DFT results

Fe2Ge in P63/mmc / MS1 / net magnetic moment 1.4 μB per atom
VZn₂ in P6/mmm, cell parameters taken from VCu₂ / WC / net magnetic moment 0.4 μB per atom
L12 CrPt₃ in Pm3̄m, +2.25% biaxial strain parallel to (110), zero out-of-plane strain / DFT (r2SCAN) / net magnetic moment 0.8 μB per atom [lab value: CrPt3 (Pm-3m): net moment 0.63 μB/atom (from the magnetisation, on an annealed alloy)]
Ba2FeO3 in Immm / r2SCAN-L / net magnetic moment 0.5 μB per atom
VNi₂ in Cmcm / DFT (LDA) / net magnetic moment 0.1 μB per atom
NiCuZnAl in F4̄3m, cell parameters taken from PdCuZnAl / mBEEF / net magnetic moment 0.0 μB per atom
CuCoPd₂As₂ in P4̄m2 / TM / net magnetic moment 0.1 μB per atom
TiNiAs in P6₃/mmc, cell parameters taken from HfNiAs / DFT (PBEsol) / net magnetic moment 0.0 μB per atom
CrAl₃ in I4/mmm / DFT (LDA) (remark: not the ground state) / net magnetic moment 0.3 μB per atom
TiZnNi6 in Cmmm, on the lattice of ZrTiNi6 / SOGGA / net magnetic moment 0.1 μB per atom
MnGaGe in P4/nmm, -3.6% biaxial strain parallel to (100), zero out-of-plane strain / r2SCAN+rVV10 / net magnetic moment 0.8 μB per atom [lab value: unstrained MnGaGe (P4/nmm): saturation moment per atom 0.5533 μB (4.2 K, saturation magnetization)]
Cs₃CuF₆ in P1̄, at 6 GPa / hybrid DFT (HSE06) / net magnetic moment 0.2 μB per atom
Fe₂Ga₂S₅ in P3̄m1, [112̄0] axis strained uniaxially by +1.2% / rMS-RPBEl (remark: not the ground state) / net magnetic moment 0.9 μB per atom
MnCo₂Pd in P4mm / AM05 / net magnetic moment 1.8 μB per atom
MnFeInGa in Pmmm, (010) in-plane biaxial strain of -3% / LAK / net magnetic moment 1.5 μB per atom
SrCrGe in P4/nmm / AM05 (remark: not the ground state) / net magnetic moment 1.0 μB per atom
HgRhF6 in R-3 / r2SCAN+SOC / net magnetic moment 0.1 μB per atom
A15 Fe in Pm-3n, +2.4% biaxial strain in the (001) plane / DFT (r2SCAN) / net magnetic moment 2.7 μB per atom [lab value: unstrained Fe (phase not stated): saturation moment per atom 2.2 μB (300 K, bulk value)]
CrSnO₂ in P6₃/mmc, +1.5% biaxial strain parallel to (112̄0), zero out-of-plane strain / TASK / net magnetic moment 0.7 μB per atom
FeAl in Imma / DFT (r2SCAN) / net magnetic moment 1.1 μB per atom
Co₆In₂CN in Fm3̄m / DFT (r2SCAN) / net magnetic moment 0.7 μB per atom
Fe₂Pt₂Ga in C2/m / DFT (r2SCAN) / net magnetic moment 1.3 μB per atom
CoNi4 in Immm / SOGGA / net magnetic moment 0.8 μB per atom
CoPt in Pmma / HSEsol / net magnetic moment 1.3 μB per atom [lab value: CoPt (P4/mmm): saturation moment per atom 1.2 μB (magnetization)]